First-principles data

Within PBE, the β-NaFeO2-type ZnGeN$_{2}$ (100) surface (8.2 Å film) (remark: doubtful: it includes the strain energy of another functional's geometry) is found to have a surface energy of 1.61 J/m2.

Measurements on bulk SiC (4H, P63mc) find a band gap of 3.1 eV (298 K). The (10-10) surface of 4H-SiC (space group P63mc) (5.3 Å film, hydrogen-capped) was studied in HSE06, where its calculated band gap equals 4.23 eV.

In the lab, MnBi2Te4 (R-3m) shows an ordered moment of 4.04 μB (for Mn, 10 K, neutron powder diffraction). MnBi$_{2}$Te$_{4}$ (space group R$\bar{3}$m) was studied in rev-vdW-DF2, where its largest spin moment on one atom equals 4.163 μB.

A neutral As vacancy in KHgAs (space group P6$_{3}$/mmc) (24-atom cell) was studied in r2SCAN (remark: doubtful: the moment doesn't fit the electron count, so bands are partly filled on this k-mesh), where its net spin moment of the cell equals 0.778 μB and its largest spin moment on one atom equals 0.049 μB.

Within rev-vdW-DF2, InBi (space group P4/nmm) is found to have a density of states within about 0.4 eV of the Fermi level of 0.385 states/eV per atom.

An isolated sheet of InTaS$_{2}$Se$_{2}$ (space group Pm) (1 layer) was studied in PBE+D3(BJ) (remark: doubtful), where its electron affinity equals 5.30 eV.

Within PBEsol, the NaCl-type CsI (110) surface (5.4 Å film) is found to have a surface energy of 0.13 J/m2.

MgZr$_{2}$TiBi$_{2}$ (space group Immm) was studied in PBE, where its volume equals 23.1 Å³/atom.